First-principles data

With r²SCAN, we obtain for Ra2BaTiO5 (space group C2/m) an atomic volume of 17.6 Å^3/atom. With r²SCAN, we obtain for KAsF6 (space group R-3) an atomic volume of 13.8 Å^3/atom. Experiment gives it a volume of 14.17 Å³/atom (291 K, diffraction). Calculations on NaZr4Se5 (space group P63/mmc) with r²SCAN yield an atomic volume of 20.9 Å^3/atom. With r²SCAN+rVV10, we obtain for InGa(BO3)2 (space group R-3) an atomic volume of 9.4 Å^3/atom. With r²SCAN, we obtain for orthorhombic Mo₄P₅Tc (space group Amm2, no. 38) an atomic volume of 14.3 Å^3/atom. Calculations on hexagonal PPtTm (space group P6̄m2, no. 187) with r²SCAN yield an atomic volume of 18.4 Å^3/atom. With BEEF-vdW, we obtain for Co2AlSi2 (space group P-3m1) an atomic volume of 12.4 Å^3/atom. Calculations on orthorhombic KCl₃ (potassium trichloride) (space group Pbcn, no. 60) with r²SCAN+rVV10 yield an atomic volume of 28.5 Å^3/atom.